Calculated properties

When BaF2 (Fm-3m) is measured, the smallest direct gap is 11.0 eV (far-UV reflectance). cubic BaF2 was studied in DFT (PBE), where its calculated minimum direct band gap equals 6.705 eV.